According to LDA, anatase TiO2 with 2 Mg for Ti and 2 O vacancies in 8 formula units (lowest arrangement found, stress-free, space group P21, the ideal anatase cell's axes a ≤ b) (remark: not checked against measurements; the anatase cell is probably only metastable; the anatase cell is partly reconstructed) has a lattice constant a of 3.424 Å, a lattice constant b of 3.781 Å, a lattice constant c of 10.070 Å, a volume per formula unit of 32.57 Å³ and a largest deviation of a cell angle from 90° of 2.1 degrees. According to PBEsol, AuAl₂ (purple gold) [No. 225] (fluorite-type structure) has a lattice constant a of 6.003 Å. As measured, it has a = 5.999 Å (XRD). According to PBEsol, layered hexagonal (held flat) Al0.67Sc0.33N with Ga on 8.33% of the cation sites (clamped to the wurtzite phase's (0001) plane at -1% biaxial strain, one quasi-random Al28Sc16Ga4N48 cell) (remark: not checked against measurements) has a lattice constant a of 3.238 Å and a lattice constant c of 4.551 Å. At the r2SCAN+rVV10 level, rutile-phase TiO₂ containing 1 La in place of Ti and 1 F in place of O per 16 formula units (lowest arrangement found, stress-free, space group Cm, the ideal rutile cell's axes a ≤ b) (remark: not checked against measurements; the rutile cell is partly reconstructed; the rutile cell can't hold a distortion that may lower it) shows a lattice constant a of 4.625 Å, a lattice constant b of 4.633 Å, a lattice constant c of 3.021 Å, a volume per formula unit of 32.35 Å³ and a largest deviation of a cell angle from 90° of 1.5 degrees. According to r2SCAN, Li2Pd3B [P4332] has a lattice constant a of 6.771 Å. Experimentally, it has a = 6.753 Å. According to r2SCAN, ZrO₂ (polar orthorhombic, Pca2_1) co-doped with Y on 6.25% and Ga on 6.25% of cation sites, with charge-compensating vacancies on 3.12% of the O sublattice (stress-free, one quasi-random Zr28Y2Ga2O62 cell) (remark: not checked against measurements) has a lattice constant a of 5.270 Å, a lattice constant b of 5.092 Å and a lattice constant c of 5.107 Å. According to PBEsol, zinc blende Al0.67Sc0.33N with Zn on 4.17% of the cation sites and Ti on 4.17% of the cation sites (stress-free, one quasi-random Al28Sc16Ti2Zn2N48 cell) (remark: not checked against measurements) has a lattice constant a of 4.548 Å. According to r2SCAN+rVV10, an anatase TiO₂ supercell of 8 formula units with 1 Ti replaced by In and 1 Li added interstitially (lowest arrangement found, stress-free, space group Cm, the ideal anatase cell's axes a ≤ b) (remark: not checked against measurements) has a lattice constant a of 3.822 Å, a lattice constant b of 3.851 Å, a lattice constant c of 9.659 Å, a volume per formula unit of 35.54 Å³ and a largest deviation of a cell angle from 90° of 0.2 degrees. At the PBEsol level, layered hexagonal (held flat) Al0.83Sc0.17N with compensating vacancies on 4.17% of the cation sites and compensating vacancies on 4.17% of the N sites (stress-free, one quasi-random Al38Sc8N46 cell) shows a lattice constant a of 3.373 Å and a lattice constant c of 4.219 Å. At the r2SCAN level, BaAl2Si2 [I4/mmm] shows a lattice constant a of 4.144 Å and a lattice constant c of 13.417 Å. At the r2SCAN level, layered hexagonal (held flat) Ga0.75Sc0.25N with B on 8.33% of the cation sites (stress-free, one quasi-random Ga32Sc12B4N48 cell) (remark: not checked against measurements) shows a lattice constant a of 3.334 Å and a lattice constant c of 4.772 Å. At the PBEsol level, bcc strontium shows a lattice constant a of 4.674 Å. In the lab, it shows a = 4.85 Å (γ, bcc, high-temperature phase, stable above 813 K). According to r2SCAN+rVV10, a rutile cell of 8 TiO₂ formula units in which germanium replaces 4 of the titanium atoms (one quasi-random cell, stress-free, space group Cm, the ideal rutile cell's axes a ≤ b) (remark: not checked against measurements) has a lattice constant a of 4.498 Å, a lattice constant b of 4.498 Å, a lattice constant c of 2.918 Å, a volume per formula unit of 29.52 Å³ and a largest deviation of a cell angle from 90° of 0.2 degrees. According to LDA, the perovskite phase of SrTiO₃ ((110) film at -2% biaxial strain, space group Imma, pseudocubic axes a ≤ b) (remark: not checked against measurements) has a lattice constant a of 3.846 Å, a lattice constant b of 3.847 Å, a lattice constant c of 3.777 Å, a volume per formula unit of 55.84 Å³, a mean bond angle at the anions that join octahedra of 168.0 degrees and a largest deviation of a cell angle from 90° of 2.1 degrees. According to PBEsol, layered hexagonal (held flat) Al0.75Sc0.25N with Ca on 18.8% of the cation sites and compensating vacancies on 6.25% of the N sites (stress-free, one quasi-random Al27Sc12Ca9N45 cell) (remark: not checked against measurements) has a lattice constant a of 3.546 Å and a lattice constant c of 4.367 Å. At the LDA level, layered hexagonal phase of Al₀.₇₅Sc₀.₂₅N with a boron cation fraction of 12.5%, constrained to stay flat (stress-free, one quasi-random Al30Sc12B6N48 cell) (remark: not checked against measurements) shows a lattice constant a of 3.281 Å and a lattice constant c of 4.336 Å. According to r2SCAN+rVV10, layered hexagonal phase of AlN with a scandium cation fraction of 33.3%, constrained to stay flat (clamped to the wurtzite phase's (0001) plane at -1% biaxial strain, one quasi-random Al32Sc16N48 cell) (remark: not checked against measurements) has a lattice constant a of 3.229 Å and a lattice constant c of 4.530 Å. At the LDA level, magnesium and vanadium co-doped zinc blende AlN, 16.7 at.% Mg and 8.33 at.% V on the cation sublattice (stress-free, one quasi-random Al36Mg8V4N48 cell) (remark: not checked against measurements) shows a lattice constant a of 4.400 Å. According to r2SCAN, wz-AlN:Ca,Ta with 25% Ca and 12.5% Ta as percentages of all cation sites (stress-free, one quasi-random Al30Ca12Ta6N48 cell) (remark: not checked against measurements) has a lattice constant a of 3.318 Å and a lattice constant c of 5.205 Å. According to PBEsol, wz-AlN:Zn,Mo with 6.25% Zn and 2.08% Mo as percentages of all cation sites (stress-free, one quasi-random Al44Zn3MoN48 cell) (remark: not checked against measurements) has a lattice constant a of 3.130 Å and a lattice constant c of 5.000 Å. At the LDA level, B1-phase GaN with Ca occupying 4.17% and Ta occupying 2.08% of cation sites (stress-free, one quasi-random Ga45Ca2TaN48 cell) (remark: not checked against measurements) shows a lattice constant a of 4.218 Å. According to r2SCAN, the planar-constrained layered hexagonal phase of Al₀.₆₇Sc₀.₃₃N with 2.08% of the cations replaced by Be and 2.08% of the anions by O (stress-free, one quasi-random Al31Sc16BeN47O cell) (remark: not checked against measurements) has a lattice constant a of 3.429 Å and a lattice constant c of 4.293 Å. At the r2SCAN level, wz-AlN:Zn,Zr with 8.33% Zn and 8.33% Zr as percentages of all cation sites ((0001) film at +3% biaxial strain, one quasi-random Al40Zn4Zr4N48 cell) (remark: not checked against measurements) shows a lattice constant a of 3.264 Å and a lattice constant c of 4.905 Å. At the r2SCAN level, L12 zirconium trialuminide [No. 221] shows a lattice constant a of 4.0863 Å. Experiment gives Al3Zr (Pm-3m) a = 4.05 Å (L1_2, precipitate in Al-Li alloys).